Compound; Symmetry; Method; Bulk elastic modulus [GPa]; measured
FeSn2; I4/mcm; DFT-r2SCAN; 81; -
RaSbO2I; Cmcm; r2SCAN+rVV10; 40; -
Rb2Li2SiO4; P-1; DFT-r2SCAN; 52; -
ZnSrAsF; P4/nmm; DFT-r2SCAN; 60; -
LiH2AsO4; Pna21; DFT-r2SCAN; 36; -
Nb3Mo2; I4/mmm; DFT-r2SCAN; 213; -
BiAg3Te4; I-42m; r2SCAN+rVV10; 45; -
CoHfGe2; P4/nmm; DFT-r2SCAN; 130; -
cotunnite-type CaH2; Pnma; DFT-r2SCAN; 49; -
FeTaB; P-62m; DFT-r2SCAN; 264; -
alpha-Ga2O3; R-3c; DFT-r2SCAN; 235; bulk modulus 220 GPa (powder, synchrotron X-ray diffraction in a diamond-anvil cell)
Sr2GeO4; P-3m1; DFT-r2SCAN; 72; -